Computed values

| Formula | Space group | System | Theory | Remark | Result | lab value |
|---|---|---|---|---|---|---|
| PbCaSn2O6 | #121 | - | WC | doubtful | directionally averaged hole effective mass (harmonic mean) 1.253 m_0 | - |
| PtTe2 | #164 | (10-10) in-plane biaxial strain of +2% | PBE+D3(BJ) | - | atomic volume 24.8 Å³/atom | unstrained PtTe2 (P-3m1): volume = 24.43 Å³/atom (diffraction) |
| LiTl2InF6 | Fm-3m | +2% uniaxial strain along [001] | vdW-DF2 | - | atomic volume 16.3 Å³/atom | - |
| In2GaAlP4 | #115 | in the unit cell of In2GaAlAs4 | PBE | - | bulk modulus B 38 GPa | - |
| RuNbO4 | #65 | - | SevenNet-0 (machine-learned potential) | - | formation energy per atom -1.81 eV/atom | - |
| AlSb | - | - | HSE06@PBE | - | theoretical band-gap energy 1.75 eV | band gap = 1.58 eV (indirect) |
| Se | #51 | (010) in-plane biaxial strain of -0.75% | LDA | - | D(E) averaged from about 0.2 eV below to about 0.2 eV above EF 0.485 states/eV per atom | - |
| Rh3Co2B2C2 | P63/mmc | - | PBE | - | atomic volume 9.9 Å³/atom | - |
| LaBi2FeO6 | R3 | at 20 GPa | r2SCAN | - | maximum atom-resolved spin moment 4.044 Bohr magnetons | - |
| Pb3SnRu2O9 | #123 | - | HSE06 | - | maximum atom-resolved spin moment 1.084 Bohr magnetons | - |
| Hf3As4 | #220 | - | PET-OMat-S (machine-learned potential) | - | lowest optical-branch frequency at the BZ center (negative for an imaginary mode) 53.39 cm-1 | - |
| GaAl3O6 | #146 | - | PBEsol | - | length of lattice vector a 4.832 Å; unit-cell edge length c 13.12 Å; theoretical density 4.631 g/cm³; average nearest-neighbor distance ⟨dNN⟩ 1.873 Å; smallest first-neighbour distance of gallium 1.910 Å; d_max from Ga to its first coordination shell 2.094 Å | - |